Simulation summary

monoclinic disodium peroxide (#12); QSGW; computed band gap E_g: 7.3 eV
cubic MgScCu2 intermetallic (#225); HSE; computed band gap E_g: 0.0 eV
tetragonal magnesium dibromide (#122), cell parameters taken from MgCl2; r²SCAN (remark: doubtful: it relaxed to a cell whose proportions differ from the given one's by over 8%); computed band gap E_g: 4.9 eV; vs expt.: unstrained MgBr2 (P-3m1): band gap 8.2 eV
triclinic CdZnSi2SbP3 (#1), at a pressure of 6 GPa; GLLB-SC; computed band gap E_g: 1.6 eV
monoclinic KRbMgZn2Se4 (#8); HSE; computed band gap E_g: 2.9 eV
hexagonal PdInSn intermetallic (#186); HSE; computed band gap E_g: 0.0 eV
tetragonal CdSb2 (cadmium antimonide) (#98), (110) biaxial strain, ε = -0.75%; r²SCAN; computed band gap E_g: 0.2 eV
rhombohedral Na2SrPbCl6 (sodium strontium lead chloride) (#146); HSE; computed band gap E_g: 5.4 eV
tetragonal Mg5S4Te (#119), (001) biaxial strain, ε = +1.5%; HSE; computed band gap E_g: 2.7 eV
orthorhombic B4P2AsSb (#25), at a pressure of 20 GPa; LMBJ; computed band gap E_g: 1.0 eV
RhAsSe (P213), -1.5% biaxial strain in the (111) plane; MN12-SX; computed band gap E_g: 1.8 eV
orthorhombic Ba2SrO3 (barium strontium oxide) (#63), at a pressure of 4.5 GPa; HSE; computed band gap E_g: 4.0 eV
rhombohedral Mg2Pb2SnS5 (magnesium lead tin sulfide) (#160), uniaxial strain ε = +1.2% along [0001]; GGA-PBEsol; computed band gap E_g: 0.1 eV
SrSiAsP (I212121); HISS; computed band gap E_g: 2.0 eV
tetragonal Zn3WN4 (zinc tungsten nitride) (#121); EV93; computed band gap E_g: 2.3 eV; vs expt.: Zn3WN4 (Pmn21): band gap 4.0 eV (powder, diffuse reflectance)
trigonal InCdGaF6 (indium cadmium gallium fluoride) (#149), (0001) biaxial strain, ε = +3.6%; GW (G₀W₀@HSE06); computed band gap E_g: 5.6 eV